DFT results

| Crystal | Space group | System | Method | Remark | Result | experiment |
|---|---|---|---|---|---|---|
| palladium | - | - | vdW-DF2 | - | bulk modulus 107 GPa | bulk modulus 180.8 GPa (300 K) |
| ordered Zn<sub>0.5</sub>Hg<sub>0.5</sub>Se | No. 156 | - | GGA-PBE | - | shear modulus (Hill average) 17.84 GPa; Young's modulus (Hill average) 47.60 GPa; elastic constant C11 68.81 GPa; elastic constant C12 37.07 GPa; elastic constant C13 31.79 GPa; elastic constant C33 93.32 GPa | - |
| fluorite-type platinum dialuminide | No. 225 | at 1.5 GPa | EAM (force field) | - | volume 16.7 Å³ per atom | PtAl2 (Fm-3m) at ambient pressure: volume 17.20 Å³/atom (diffraction) |
| antifluorite dirubidium sulfide | - | - | MS2 | - | volume 38.8 Å³ per atom | volume 37.31 Å³/atom (diffraction) |
| Al<sub>6</sub>PN<sub>5</sub> | No. 157 | - | PET-OMAD-S (machine-learned potential) | - | bulk modulus 167 GPa | - |
| rock-salt lead monoselenide | No. 225 | at 6 GPa | PET-OMAD-S (machine-learned potential) | - | volume 25.7 Å³ per atom | PbSe (Fm-3m) at ambient pressure: volume 28.71 Å³/atom (diffraction) |
| β-lead difluoride | - | - | GGA-PBEsol | - | longitudinal speed of sound in a polycrystal 3.710 km/s; transverse speed of sound in a polycrystal 1.739 km/s; elastic Debye temperature 226.5 K | longitudinal speed of sound 3.407 km/s (fluorite, single crystal, 298 K, Hill average of single-crystal constants, resonance), transverse speed of sound 1.7 km/s (fluorite, 298 K, Hill average of single-crystal elastic constants, resonance), Debye temperature 218 K (β) |
| NiAs-type scandium monotelluride | - | -2.4% uniaxial strain along [0001] | MACE-MPA-0 (machine-learned potential) | - | lowest optical phonon at the zone centre (negative if imaginary) 114.3 cm⁻¹ | - |
| zinc-blende AlAs | F-43m | - | GGA-PBE | - | calculated band gap 1.46 eV | band gap 2.16 eV |
| BeZnSe<sub>2</sub> | No. 156 | - | GGA-PBE | - | volume 20.5 Å³ per atom | - |
| rock-salt silver monobromide | - | at 8 GPa | GGA-PBE | - | volume 21.7 Å³ per atom | AgBr (Fm-3m) at ambient pressure: volume 24.04 Å³/atom (diffraction) |
| copper | - | +0.8% biaxial strain in the (001) plane | GGA-PBEsol | - | volume 11.3 Å³ per atom | unstrained Cu (Fm-3m): volume 11.58 Å³/atom (diffraction) |
| 2H-carborundum | No. 186 | +3% biaxial strain in the (0001) plane | SevenNet-l3i5 (machine-learned potential) | - | energy relative to the unstrained cell 28.50 meV/atom; mean in-plane stress, positive in tension 13.99 GPa | - |
| hcp elemental cadmium | - | - | GGA-PBEsol | - | volume 21.1 Å³ per atom | volume 21.59 Å³/atom (diffraction) |
| AlBAs<sub>2</sub> | No. 115 | +2% biaxial strain in the (001) plane | GW (G₀W₀@PBE) | - | calculated smallest direct gap 1.231 eV | - |
| Ga<sub>2</sub>AlSb<sub>3</sub> | No. 119 | - | GGA-PBEsol | - | elastic constant C33 80.77 GPa; elastic constant C44 38.19 GPa; Poisson's ratio (Hill average) 0.257; Vickers hardness (empirical estimate) 4.587 GPa; longitudinal speed of sound in a polycrystal 4.269 km/s; transverse speed of sound in a polycrystal 2.440 km/s | - |
| bcc elemental tantalum | - | +1% biaxial strain in the (001) plane, other dimensions held | PET-MAD-S 1.6 (machine-learned potential) | - | energy relative to the unstrained cell 3.255 meV/atom; mean in-plane stress, positive in tension 2.814 GPa | - |
| W<sub>3</sub>Ni | No. 221 | - | EAM (force field) | - | lowest optical phonon at the zone centre (negative if imaginary) 108.4 cm⁻¹ | - |
| zinc-blende mercury(II) selenide | - | - | r²SCAN | - | lattice constant a 6.193 Å; density 7.818 g/cm³; mean distance to the nearest neighbour 2.682 Å; shortest distance from Hg to its first shell of neighbours 2.682 Å; longest distance from Hg to its first shell of neighbours 2.682 Å | a = 6.085 Å (zincblende, 300 K), density 8.25 g/cm³ (300 K) |
| Hf2ZrCN2 | P-3m1 | - | RPBE | - | density of states within about 0.2 eV of the Fermi level 0.267 states/eV per atom | - |
| ordered In<sub>0.5</sub>Al<sub>0.5</sub>P | No. 115 | - | LDA | - | mean electron mass 0.31 electron masses | - |
| cubic boron monoarsenide | No. 216 | at 3 GPa | r²SCAN | - | mean electron mass 0.28 electron masses | - |
| RbNa<sub>2</sub> | No. 164 | - | GGA-PBEsol | - | transverse speed of sound in a polycrystal 0.972 km/s; elastic Debye temperature 87.96 K | - |
| LiBGeO<sub>4</sub> | No. 82 | - | GGA-PBEsol | - | lattice constant a 4.513 Å; lattice constant c 6.900 Å; density 3.649 g/cm³; mean distance to the nearest neighbour 1.591 Å | a = 4.508 Å (powder XRD) |
| CaCuO2 | P4/mmm | - | LDA | - | volume 11.2 Å³ per atom | - |
| metallic silver | - | at 3 GPa | PET-OMAD-S (machine-learned potential) | - | bulk modulus 134 GPa | Ag (fcc, Fm-3m) at ambient pressure: bulk modulus 104 GPa |
| delafossite CuRhO<sub>2</sub> | - | +0.8% biaxial strain in the (0001) plane | optB86b-vdW | - | calculated band gap 0.71 eV | CuRhO2 (R-3m): optical gap 1.9 eV (roughly, at an unstated temperature, by diffuse reflectance, on a powder) |
| rock-salt baria | No. 225 | - | TPSS | - | volume 21.3 Å³ per atom | - |
| CdZnSSe | R3m | - | PET-OMAD-S (machine-learned potential) | - | shear modulus (Hill average) 22.09 GPa; Young's modulus (Hill average) 58.96 GPa; elastic constant C11 89.51 GPa; elastic constant C12 40.93 GPa; elastic constant C13 40.37 GPa; elastic constant C33 114.5 GPa | - |
| VNbCS | No. 160 | - | GGA-PBE | - | density of states within about 0.2 eV of the Fermi level 0.586 states/eV per atom; mean Fermi velocity 3.223 10⁵ m/s | - |
| B<sub>2</sub>NAs | No. 115 | +2% biaxial strain in the (100) plane, other dimensions held | revTPSS | - | energy relative to the unstrained cell 11.86 meV/atom; mean in-plane stress, positive in tension 9.803 GPa | - |
| ordered Cs<sub>0.25</sub>Li<sub>0.75</sub>F | No. 221 | - | GGA-PBEsol | doubtful | hole mass (harmonic mean over directions) 0.885 m_e | - |